{"compound": "Ga4GeSb2Te", "space_group": "Fmm2, orthorhombic", "system": "Fmm2 ordered phase", "method": "r2SCAN", "reciprocal of the direction-averaged inverse hole effective mass [mₑ]": 0.071, "energy relative to the ordered I-42m structure [meV atom⁻¹]": 11.67}
{"compound": "KFeSe2", "space_group": "C2/c", "system": "+1.5% biaxial strain in the (001) plane", "method": "r2SCAN", "CBM effective mass [mₑ]": 3.26}
{"compound": "Ni6SiGe", "space_group": "P4/mmm, tetragonal", "method": "PET-OMat-S (machine-learned potential)", "atomic volume [Å³ per atom]": 11.0}
{"compound": "CdGeO3", "space_group": "R-3c, rhombohedral", "system": "at 10 GPa", "experiment": "CdGeO3 (C2/c) at ambient pressure: volume 13.41 Å³/atom (diffraction)", "method": "LDA", "atomic volume [Å³ per atom]": 9.8}